Simulation summary

According to MS-B86bl, Mn2RuGa (space group P4/mmm) (remark: not the ground state) has a density of states within about 0.2 eV of the Fermi level of 0.964 states/eV per atom, a mean Fermi velocity of 2.899 10⁵ m/s, a spin polarisation near the Fermi level of -19.87 % and a largest spin moment on one atom of 2.717 μB.
According to HSE06, Rh6PdPt (space group Cmmm) has a density of states within about 0.2 eV of the Fermi level of 1.021 states/eV per atom.
According to PBEsol, SnInO4 (space group I-4m2) (-1.2% equibiaxial strain in (110)) has a density of states within about 0.2 eV of the Fermi level of 1.153 states/eV per atom, an energy relative to the unstrained cell of 1.173 meV/atom and a mean in-plane stress, positive in tension of -1.036 GPa.
At the PBEsol level, ordered Ba2Al0.5In0.5SnBi (space group Pm) shows a density of states within about 0.2 eV of the Fermi level of 0.151 states/eV per atom.
According to HSE06, TiTaRu2Ga4 (space group P4mm) (cell parameters taken from TiTaRu2Al4) has a density of states within about 0.2 eV of the Fermi level of 0.411 states/eV per atom.
According to HSE06, SnSi8C (space group R3m) has a density of states within about 0.2 eV of the Fermi level of 0.089 states/eV per atom.
At the r2SCAN level, MnB (space group Cmcm) (+3% biaxial strain in the (001) plane) shows a density of states within about 0.2 eV of the Fermi level of 0.414 states/eV per atom, a mean Fermi velocity of 3.630 10⁵ m/s, a spin polarisation near the Fermi level of 1.35 % and a largest spin moment on one atom of 2.508 μB.
At the OFR2 level, Ti2WSn (space group Cmcm) (+2.25% [010]/[001] shear strain) shows a density of states within about 0.2 eV of the Fermi level of 0.382 states/eV per atom.
At the MVS level, Mg6SnAl (space group P4/mmm) (+1% biaxial strain in the (100) plane) shows a density of states within about 0.2 eV of the Fermi level of 0.341 states/eV per atom.
At the PBEsol level, CoGe2 (space group P42/mnm) (+2% biaxial strain in the (001) plane) shows a density of states within about 0.2 eV of the Fermi level of 0.581 states/eV per atom, an energy relative to the unstrained cell of 8.307 meV/atom and a mean in-plane stress, positive in tension of 3.889 GPa.
According to PBEsol, CoPtNi2Si5 (space group Imm2) (+3% equibiaxial strain in (001)) has a density of states within about 0.2 eV of the Fermi level of 0.409 states/eV per atom, an energy relative to the unstrained cell of 12.42 meV/atom and a mean in-plane stress, positive in tension of 5.040 GPa.
According to MS2, Ir7Hg (space group Fm-3m) has a density of states within about 0.2 eV of the Fermi level of 0.997 states/eV per atom.
At the HSE06 level, W2TiSe4Te2 (space group P3m1) shows a density of states within about 0.2 eV of the Fermi level of 0.194 states/eV per atom.
At the r2SCAN level, Fe6O (space group P-31m) shows a density of states within about 0.2 eV of the Fermi level of 0.682 states/eV per atom, a spin polarisation near the Fermi level of -72.32 % and a largest spin moment on one atom of 2.931 μB.
At the HSE12s+SOC level, Ni5TlP (space group P4/mmm) shows a density of states within about 0.2 eV of the Fermi level of 0.135 states/eV per atom.
According to BLYP, Co2Al3 (space group I4/mmm) has a density of states within about 0.2 eV of the Fermi level of 0.432 states/eV per atom, a spin polarisation near the Fermi level of 4.50 % and a largest spin moment on one atom of 0.536 μB.
According to r2SCAN, W5Al2C3 (space group R-3m) (-3% equibiaxial strain in (11-20)) has a density of states within about 0.2 eV of the Fermi level of 0.580 states/eV per atom, an energy relative to the unstrained cell of 32.76 meV/atom and a mean in-plane stress, positive in tension of -13.07 GPa.
According to PBEsol, Y2Mn3NiSi4 (space group P-4m2) has a density of states within about 0.2 eV of the Fermi level of 0.583 states/eV per atom, a shear modulus (Hill average) of 81.67 GPa, a Young's modulus (Hill average) of 206.7 GPa, an elastic constant C11 of 222.1 GPa, an elastic constant C12 of 107.2 GPa and an elastic constant C13 of 112.0 GPa.
At the PBEsol+D3(BJ) level, Ga2B2As3Sb (space group P3m1) (+2% equibiaxial strain in (10-10)) shows a density of states within about 0.2 eV of the Fermi level of 0.201 states/eV per atom.
At the PBEsol level, Ba2ReNiO6 (space group Fm-3m) (cell parameters taken from Ba2UNiO6) shows a density of states within about 0.2 eV of the Fermi level of 0.765 states/eV per atom, a spin polarisation near the Fermi level of -9.31 %, an elastic constant C11 of 34.65 GPa, an elastic constant C12 of 91.94 GPa, an elastic constant C44 of 56.18 GPa and a largest spin moment on one atom of 1.271 μB. In experiments on unstrained Ba2ReNiO6 (six-layer hexagonal, P3m1), the ordered moment is 1.6 μB (for Ni, along c, neutron powder diffraction).
At the AM05 level, LaRuPb (space group P4/nmm) shows a density of states within about 0.2 eV of the Fermi level of 1.010 states/eV per atom.
According to OFR2, IrCu5 (space group R32) has a density of states within about 0.2 eV of the Fermi level of 0.470 states/eV per atom.
At the MS-B86bl level, NiPdSi (space group P4/nmm) shows a density of states within about 0.2 eV of the Fermi level of 0.418 states/eV per atom.
According to AM05, Ag (space group Im-3m) (at 7.5 GPa) has a density of states within about 0.2 eV of the Fermi level of 0.265 states/eV per atom and a mean Fermi velocity of 14.22 10⁵ m/s.
According to PBEsol, MnCo3 (space group P6_3/mmc) (remark: doubtful: it relaxed to a cell whose proportions differ from the given one's by over 8%) has a density of states within about 0.2 eV of the Fermi level of 1.296 states/eV per atom, a spin polarisation near the Fermi level of -39.73 % and a largest spin moment on one atom of 2.027 μB. When Co0.75Mn0.25 (alloy, Fm-3m) is measured, the ordered moment is 0.6 μB (for Co, average moment).
At the OFR2 level, NbW2S3Te2Se (space group Cm) shows a density of states within about 0.2 eV of the Fermi level of 0.367 states/eV per atom.
At the r2SCAN level, Ru3As (space group Pm-3n) (on the lattice of Fe3As) shows a density of states within about 0.2 eV of the Fermi level of 1.203 states/eV per atom.
At the WC level, cubic perovskite SrNbO3 shows a density of states within about 0.2 eV of the Fermi level of 0.243 states/eV per atom.
At the HSE06+D3(BJ) level, TiSnTaS6 (space group P3m1) (uniaxial [11-20] strain of -0.5%) shows a density of states within about 0.2 eV of the Fermi level of 0.225 states/eV per atom, an energy relative to the unstrained cell of 0.211 meV/atom and a uniaxial stress, positive in tension of -0.769 GPa.
At the r2SCAN level, Mg4Pt2Ag (space group R-3m) shows a density of states within about 0.2 eV of the Fermi level of 0.337 states/eV per atom.
At the LAK level, ZrW2NbC4 (space group C2/m) shows a density of states within about 0.2 eV of the Fermi level of 0.240 states/eV per atom.
According to PBEsol, TiPd2NiGe2 (space group P-4m2) (cell parameters taken from ZrPd2NiGe2) has a density of states within about 0.2 eV of the Fermi level of 1.051 states/eV per atom.